Simulation summary

With DFT-LDA, we obtain for Cu2PbO2 in C2/c (remark: doubtful) a harmonic mean of the directional hole effective masses of 1.334 m₀.
Calculations on rhombohedral ordered In1.5Ga0.5O3 in R3 with MACE-MPA-0+D3(BJ) (machine-learned potential) yield an average volume per atom of 12.1 Å3/atom.
With DFT-LDA, we obtain for ScGaN2 in P3m1 (on the lattice of InGaN2) a G_Hill of 61.94 GPa, a modulus of elasticity (Hill average) of 162.1 GPa, an elastic stiffness c11 of 250.9 GPa, an elastic stiffness c12 of 96.10 GPa and an elastic stiffness c13 of 87.76 GPa.
Calculations on 3C-BaRuO3 with DFT (PBE) yield a bulk elastic modulus of 148 GPa.
With PBE+D3(BJ), we obtain for rhombohedral AuAlBr4 in R-3m an average DOS within approximately ±0.2 eV of the Fermi level of 0.930 states/eV per atom.
Calculations on orthorhombic Nb2V2CN3 in Imm2 (+3% uniaxial strain along [001], other dimensions held) with LDA+SOC yield an average DOS within approximately ±0.2 eV of the Fermi level of 0.524 states/eV per atom.
Calculations on tetragonal HfZrSi2O8 in I-4m2 (+4.5% biaxial strain in the (001) plane, other dimensions held) with SevenNet-l3i5 (machine-learned potential) yield a strain-induced change in total energy of 52.15 meV atom⁻¹ and an average in-plane stress (σxx + σyy)/2 (tensile > 0) of 14.38 GPa.
With DFT-LDA, we obtain for NiSc in Pm-3m (+3% biaxial strain in the (001) plane, other dimensions held) a softest optical mode frequency at q = 0 (negative if unstable) of 170.2 cm^-1.
With DFT (PBEsol), we obtain for cubic TiPtSi in F-43m a crystal density of 9.041 g/cc, an average nearest-neighbor distance of 2.529 Å, a cell length a of 5.840 Å and a mean distance d_avg of the 4 nearest atoms from the Ti site of 2.529 Å.
With DFT-LDA, we obtain for β-Hg2MoO4 (+2.4% uniaxial strain along [001]) (remark: doubtful) an electron band mass of 1.23 m₀.
With DFT (PBE), we obtain for orthorhombic MnFe2Ni3 in Pmma (+1.5% uniaxial strain along [001]) a total magnetic moment per atom of 1.57 μB per atom.
Calculations on cubic ordered Sc0.75In0.25N in Pm-3m with DFT (PBE) yield an elastic Debye temperature θD of 712.2 K.
Measurements on MnTe (P63/mmc) find a bulk modulus of 54 GPa. Calculations on cubic MnTe in Fm-3m with DFT (PBEsol) yield a bulk elastic modulus of 54 GPa.
Calculations on Ruddlesden-Popper Sr2HfO4 (-1% uniaxial strain along [100]) with DFT (PBE) yield a lattice parameter c of 12.86 Å, a crystal density of 6.428 g/cc, an average nearest-neighbor distance of 2.170 Å, a shortest bond length from O to its first coordination sphere of 2.037 Å, a distance from oxygen to the furthest atom in its first coordination sphere of 2.107 Å and an average transverse strain of 0.190 %.
In the lab, ZnSnAs2 (I-42d) shows a = 5.851, c = 11.704 Å (chalcopyrite, 298 K) and a density of 5.53 g/cm³ (chalcopyrite, pycnometric). With DFT (PBE), we obtain for chalcopyrite ZnSnAs2 a cell length a of 5.942 Å, a lattice parameter c of 11.93 Å, a crystal density of 5.265 g/cc, an average nearest-neighbor distance of 2.538 Å, a shortest bond length from Sn to its first coordination sphere of 2.660 Å and a distance from tin to the furthest atom in its first coordination sphere of 2.660 Å.
With PBE+U, we obtain for orthorhombic GdZn2Ge in Pnma a cell length a of 7.801 Å, a lattice parameter b of 7.345 Å and a lattice parameter c of 5.539 Å.
Experimentally, Co2Al5 (P63/mmc) has a volume of 13.67 Å³/atom (diffraction). Calculations on hexagonal Co2Al5 in P63/mmc with SevenNet-l3i5 (machine-learned potential) yield an average volume per atom of 13.8 Å3/atom.
With DFT-LDA, we obtain for monoclinic ordered GeS0.25Se0.75 in Pm (-0.5% uniaxial strain along [001]) an average volume per atom of 21.0 Å3/atom.
Calculations on monoclinic V4Ni3AgO12 in C2/m with PBE+U yield a formation energy of -1.82 eV atom⁻¹.
With PBE+D3(BJ), we obtain for NaInCl4 in C2/m a computed bandgap of 3.23 eV.
With DFT (PBE), we obtain for tetragonal BaZrIn3Sn3 in P4mm an average volume per atom of 27.4 Å3/atom.
Calculations on tetragonal Hg2Ge in I41/amd with PET-OMat-S (machine-learned potential) (remark: doubtful) yield a formation energy of 0.44 eV atom⁻¹.
With DFT (PBE), we obtain for Al2AsSb in P3m1 (remark: doubtful: the gap is so narrow that the bands may be inverted) an electron band mass of 0.09 m₀.
With SevenNet-0 (machine-learned potential), we obtain for monoclinic Cd3Sc2SiO8 in Cm (remark: without LO-TO splitting) a highest-frequency Γ mode without LO–TO splitting of 705 cm^-1.
In the lab, Si (Fd-3m) shows a smallest direct gap of 3.48 eV. With GW (G0W0@PBE), we obtain for diamond cubic Si (remark: doubtful: the step to a band edge, which was taken from another method's bands, may not hold here) a computed direct band gap of 3.181 eV.
As measured, TiNi (Pm-3m) has a density of 6.45 g/cm³ (austenite, typical value for wire) and a = 3.013 Å (CsCl type (B2)). Calculations on B2 TiNi in Pm-3m with DFT (PBE) yield a crystal density of 6.491 g/cc, an average nearest-neighbor distance of 2.606 Å, a cell length a of 3.010 Å and a mean distance d_avg of the 8 nearest atoms from the Ni site of 2.606 Å.
In experiments on unstrained SrBi2Ta2O9 (orthorhombic layered perovskite, Cmc21), the density is 8.785 g/cm³ (theoretical density from lattice constants). In experiments on unstrained SrBi2Ta2O9 (I4/mmm), a = 3.927, c = 25.142 Å (diffraction). Calculations on paraelectric SrBi2Ta2O9 in I4/mmm (-1% biaxial strain in the (001) plane) with r2SCAN meta-GGA yield a cell length a of 3.872 Å, a lattice parameter c of 24.96 Å, a crystal density of 8.977 g/cc, an average nearest-neighbor distance of 2.103 Å, a shortest bond length from O to its first coordination sphere of 1.889 Å and a distance from oxygen to the furthest atom in its first coordination sphere of 2.301 Å.
With BLYP+U, we obtain for trigonal Ce2SnO6 in P-3m1 an electron band mass of 2.11 m₀.
With r²SCAN+SOC, we obtain for HfO2 in P42/nmc an electron band mass of 0.95 m₀.
With DFT (PBE), we obtain for Ge4Si3 in R3m (-3.6% biaxial strain in the (0001) plane, other dimensions held) (remark: doubtful: the gap is so narrow that the bands may be crossed or inverted) a computed bandgap of 0.14 eV.
Calculations on orthorhombic MgZnSiO4 in Imma (+1.2% uniaxial strain along [001]) with rigid-ion Morse (force field) yield a strain-induced change in total energy of 0.932 meV atom⁻¹ and a stress along the uniaxial loading direction (positive for tension) of 2.577 GPa.
Calculations on orthorhombic Ge2ZrTiO6 in Amm2 with MACE-MPA-0 (machine-learned potential) (remark: without LO-TO splitting) yield a highest-frequency Γ mode without LO–TO splitting of 879 cm^-1.